CuTi (P-6m2), under 10 GPa pressure by PBEsol -> dilatation ΔV/V -6.802 %
InYB2N4 (Cm) by PET-OMat-S (machine-learned potential) -> lowest optical phonon frequency at Γ (imaginary shown as negative) 84.09 1/cm
ZB indium monophosphide by LDA -> cell volume per atom 25 Å3/atom [expt.: volume = 25.27 Å³/atom (diffraction)]
NbTaC2 (R-3m), under 6 GPa pressure by PET-OMat-S (machine-learned potential) -> lowest optical phonon frequency at Γ (imaginary shown as negative) 102.6 1/cm